Computed values

Ca4ZnCoSi4O14 (P-4) | HSE06 | high-frequency relative permittivity: 2.81 | refr. index: 1.68 | birefringence magnitude: 0.015 | reflectance in the transparent region below the gap: 0.064 | α_e: 27.4 Å³ per formula unit
LiSi2N3 (Cmc21) | r2SCAN (remark: signs depend on the cell's orientation) | linear electrooptic coefficient r33 (ionic term): -0.81 pm/V | linear electrooptic coefficient r42 (ionic term): 0.29 pm/V | linear electrooptic coefficient r23 (ionic term): 0.29 pm/V | linear electrooptic coefficient r51 (ionic term): 0.30 pm/V | linear electrooptic coefficient r13 (ionic term): 0.31 pm/V
RbSc(SO4)2 (P-3m1), n-type conduction | r2SCAN with spin–orbit coupling | peak τ-scaled power factor σS²/τ at 300 K: 6.3 ×10¹⁰ W/(m K² s) | peak τ-scaled power factor σS²/τ at 600 K: 14 ×10¹⁰ W/(m K² s) | peak τ-scaled power factor σS²/τ at 900 K: 27 ×10¹⁰ W/(m K² s)
CaAl2C2 (P-3m1) | r2SCAN | frequency-pressure slope of the highest phonon mode: 6.1 cm-1/GPa | Grüneisen parameter of the highest-frequency mode: 1.35 | minimum mode Grüneisen parameter for frequencies at or above 50 cm-1: 0.64 | incompressibility: 132 GPa
chalcopyrite CdSiAs2, n-type conduction | r2SCAN with spin–orbit coupling | peak τ-scaled power factor σS²/τ at 300 K: 11 ×10¹⁰ W/(m K² s) | peak τ-scaled power factor σS²/τ at 600 K: 40 ×10¹⁰ W/(m K² s) | peak τ-scaled power factor σS²/τ at 900 K: 79 ×10¹⁰ W/(m K² s)
Ca2ZnAsN (P21/m) | r2SCAN with spin–orbit coupling (remark: The undoped crystal's own electrons and holes change the coefficient by 10 μV/K or more up to 10¹⁸ per cm³ at 900 K, and the second set's often at heavier doping and lower temperature too. Those values hang on the gap, and on giving electrons and holes the same relaxation time. r2SCAN usually makes a gap too narrow. HSE06 gives these bands a gap of 1.45 eV) | undoped conductivity σ divided by scattering time τ at 600 K: 0.00064 ×10¹⁸ per Ω m s | undoped conductivity σ divided by scattering time τ at 900 K: 0.031 ×10¹⁸ per Ω m s
β-SnB4O7, p-type conduction | r2SCAN with spin–orbit coupling | thermoelectric power (TEP) at 900 K with doping of 1e+18 per cubic centimetre: 738 μV K⁻¹ | thermoelectric power (TEP) at 900 K with doping of 1e+19 per cubic centimetre: 540 μV K⁻¹ | thermoelectric power (TEP) at 900 K with doping of 1e+20 per cubic centimetre: 345 μV K⁻¹ | thermoelectric power (TEP) at 900 K with doping of 1e+21 per cubic centimetre: 171 μV K⁻¹
Magnéli phase Ti7O13 | r2SCAN+U | atomic volume: 10.7 Å^3/atom [measured: volume 10.52 Å³/atom (diffraction)]
TaVO4 (P2/c) | r2SCAN+U | heat of formation: -2.96 eV per atom
NiCrTiS4 (Imma), at 300 kelvin | r2SCAN | wavenumber below which vibrational modes carry 50% of the heat current: 54 cm⁻¹ | wavenumber below which vibrational modes carry 90% of the heat current: 145 cm⁻¹
Zr2TiSnO8 (P2) | r2SCAN | highest longitudinal piezoelectric constant e: 1.63 C m⁻² | max. longitudinal piezo coefficient d: 8.4 pC/N | maximum shear piezoelectric coefficient d: 18.3 pC/N | magnitude of d_h: 3.1 pC/N | maximum longitudinal piezoelectric voltage coefficient: 39.2 mV m/N | maximum thickness-mode electromechanical coupling coefficient k_t²: 4.1 %
BaZn3(BO3)2F2 (P-3), at 600 kelvin | r2SCAN | median phonon mean free path for heat conduction: 5.7 nm | median group velocity of heat-carrying phonons: 2.4 km/s | median relaxation time of heat-carrying phonons: 2.2 ps
tetradymite-type Sb2Te2Se | r2SCAN+rVV10 | u_rms of Sb along c at 298 K: 0.152 Å | root mean square atomic displacement (Sb, ⊥ c, 298 K): 0.111 Å | u_rms of Te along c at 298 K: 0.134 Å | root mean square atomic displacement (Te, ⊥ c, 298 K): 0.105 Å | u_rms of Se along c at 298 K: 0.118 Å | root mean square atomic displacement (Se, ⊥ c, 298 K): 0.103 Å
Ca6Ge2O (Fm-3m), p-type conduction | HSE06 with spin–orbit coupling | thermoelectric power (TEP) at 300 K with doping of 1e+18 per cubic centimetre: 607 μV K⁻¹ | thermoelectric power (TEP) at 300 K with doping of 1e+19 per cubic centimetre: 409 μV K⁻¹ | thermoelectric power (TEP) at 300 K with doping of 1e+20 per cubic centimetre: 220 μV K⁻¹ | thermoelectric power (TEP) at 300 K with doping of 1e+21 per cubic centimetre: 87 μV K⁻¹
MgMnVF6 (P42nm), at 300 kelvin | r2SCAN+U | median phonon mean free path for heat conduction: 22 nm | median group velocity of heat-carrying phonons: 3.0 km/s | median relaxation time of heat-carrying phonons: 6.6 ps
SrPbGeO4 (P212121) | r2SCAN | frequency of the strongest IR mode: 706 cm⁻¹ | I_IR of the strongest band: 460 km/mol | ΣI_IR: 4649 km/mol | largest ω_LO among the polar modes: 799 cm⁻¹